How well do first-principles methods describe YbNiIn2 (Cmcm)?

Volume: lab: 21.08 Å³/atom (diffraction) | calculated: DFT-r2SCAN 20.72 Å³/atom; MACE-MPA-0 (machine-learned potential) 21.57 Å³/atom; DFT-PBEsol 20.17 Å³/atom